[HISS] NpO2 (Fm-3m), (110) surface, 5.6 Å film: calculated Eg = 4.06 eV [measured: NpO2 (Fm-3m): band gap = 2.85 eV (film, 295 K, optical absorption)]
[HSEsol] Ti₆CrMnIr₄ (Amm2): calculated Eg = 0.00 eV
[HSE] Zr₂InGa₂ (P4/mbm), Al at the Ga position (Al_Ga), 1/12 substitution (remark: doubtful: it includes the strain energy of another functional's geometry): substitution energy E_sub = 0.32 eV
[GGA-PBEsol] Nb₂RhAl₃ (P6₃/mmc), neutral Rh antisite on the Al site (Rh_Al), 36-atom supercell: electronic density of states near the Fermi level (within about 0.4 eV) = 0.645 states/eV per atom